Simulation summary

r2SCAN+rVV10 run on nonpolar orthorhombic Pbcn Hf0.5Zr0.5O2 co-doped with 6.25% Y on the cation sublattice and 3.12% F on the anion sublattice, relaxed lattice parameters and positions (zero stress), one Hf15Zr15Y2O62F2 SQS, no configurational averaging finished: effective number of nearest neighbors of Y = 5.9, average bond length of Y = 2.228 Å, effective number of nearest neighbors of Hf = 5.8, average bond length of Hf = 2.082 Å, effective number of nearest neighbors of Zr = 5.7, average bond length of Zr = 2.093 Å
HSE06-D3(BJ)//r2SCAN+rVV10 run on bare AlN(0001)-2×2 surface with Al adatoms, reaction InCH3(g) → InCH3* (adsorption of a growth species), surface supercell of 1.00 nm² (remark: not checked against measurements) finished: adsorption energy E(surface + adsorbate) − E(surface) − E(free adsorbate) = -2.77 eV
RPBE run on P at the Ru(0001)/O-terminated α-quartz SiO2(0001) coincidence interface, area per solute 0.82 nm², supercell with 13:4 surface cells, rotation angle 13.9°, in-plane strains in SiO2 of -0.9% and -0.9% (remark: the same calculation in r2SCAN missed its lab check; an idealized interface, with no sites tried inside the SiO2; the fracture surfaces are metastable; the bare oxygen-rich face may have a lower form) finished: Rice-Wang change in work of separation per solute atom, solute on the Ru fracture surface (negative if embrittling) = -0.63 eV
r²SCAN run on RuHfSi (space group P-62m) finished: a = 6.625 Å, unit-cell parameter c = 3.671 Å [measured: a = 6.643, c = 3.646 Å]
CCSD(T)//PBE0-D3(BJ) run on gas-phase reaction InH2(nPr) → InH3 + propene (remark: not checked against measurements) finished: ΔH‡ (298 K), one step = 135.8 kJ/mol
r2SCAN-D4//ωB97X-D3(BJ) run on the gas-phase ion-pair formation e⁻ + SnCl(NH2)2 → Sn(NH2)2⁺ + Cl⁻ + e⁻ (remark: not checked against measurements) finished: E_th (thermochemical, 0 K) = 7.02 eV
transition-state theory on r2SCAN-D4//PBE0-D3(BJ) run on gas-phase reaction SiH3(NSi2H6) + H2O → SiH3(OH) + disilazane, NSi2H6: disilylamido (remark: not checked against measurements; the barrier from the reactants' complex may be much higher) finished: log10 k_eff (s⁻¹) per molecule at 100 Pa co-reactant pressure and 200 °C = -8.1, log10 k_eff (s⁻¹) per molecule at 100 Pa co-reactant pressure and 300 °C = -6.2, log10 k_eff (s⁻¹) per molecule at 100 Pa co-reactant pressure and 400 °C = -4.9
RPBE run on NbSi2 (space group P6222), Si on Nb's site paired with one Nb vacancy (remark: not checked against measurements) finished: binding energy of the complex (Nb vacancy and Si on Nb's site, positive if bound) = 0.33 eV
HSE06 ΔSCF on r2SCAN+rVV10 geometries run on pristine β-Ga2O3(010), C atom (in C2H5S; bonded to 2 H, C and S) of reacted EtSH (split into C2H5S (on Ga) and H (on O)), 0.73 nm⁻² coverage (remark: not checked against measurements; the surface is metastable, as it has a lower form; other products may be lower) finished: core-level C 1s binding-energy shift (relative to C bonded to 2 H, C and S in gaseous EtSH) = -0.53 eV
HSE06 on r2SCAN geometries run on amorphous InGaZnO4, O atom (bonded to 2 Ga and 1 Zn; 3.91 Å from the defect) at interstitial H (charge -1; as a hydroxyl; nearest metals Ga at 2.5 Å, In at 2.7 Å, In at 2.9 Å, In at 2.9 Å and Zn at 3.0 Å) (remark: such values missed their lab check; a learned potential made the glass; it may ionize in a larger cell; metals trap two of the electrons, and in HSE06 such forms are almost never as stable as charge +1; includes a lasting rearrangement of the glass) finished: ¹⁷O quadrupolar coupling constant C_Q = 5.80 MHz
GGA-PBEsol run on Ge(100)-(2×1), with one H on each dimer atom, band of the antisymmetric C-H stretch of CH3 bonded to N (2 modes per cell) at the reacting site after the step Ge-H* + SiMe3(NMe2) → Ge-NMe2* + SiHMe3, 1.3 nm² cell (remark: not checked against measurements; the product may have lower forms; rough, from few k-points) finished: infrared intensity per cell, sum of the two in-plane polarizations = 18 km/mol
ωB97M-V/SMD//B3LYP-D4 with 12 explicit outer waters and a learned potential's vibrations run on aqueous conversion of [PbCl2(H2O)] (trigonal pyramidal, singlet) to [PbCl2(H2O)2] (seesaw, singlet), liquid water as the balancing species (remark: not checked against measurements; unsure by about 10 kJ/mol) finished: Gibbs energy change under standard-state conditions at 25 °C = 6.0 kJ/mol
B2GP-PLYP-D3(BJ)//ωB97X-D3(BJ) run on electron-induced dipolar dissociation of gaseous C2H4 into H⁻ and C2H3⁺, parent molecule: ethylene (remark: not checked against measurements) finished: E_th (thermochemical, 0 K) = 12.71 eV
ωB97M-V//ωB97X-D3(BJ) run on gaseous Nb(O)Me⁺, cation of: methyloxoniobium finished: ground-state multiplicity = 2
r2SCAN+rVV10 run on pristine W(110), tetrakis(dimethylamido)hafnium adsorbed on a full inhibitor layer of diethyl sulfide (bound by Et2S → C2H5S* + C2H5*; 2.7 per nm²), less one molecule per cell,, supercell area of 1.48 nm² finished: d_min(H_molecule–W_surface) = 2.70 Å, height of the precursor Hf atom above the topmost heavy atom of the undisturbed layer = 1.8 Å, net Bader charge of the adsorbed molecule = -0.04 e
PBE0-D3(BJ)//ωB97X-D3(BJ) run on gas-phase dissociative ionization e⁻ + ZrCl4(NMe3) → ZrCl3(NMe3)⁺ + Cl + 2 e⁻ (remark: not checked against measurements) finished: E_th (thermochemical, 0 K) = 10.37 eV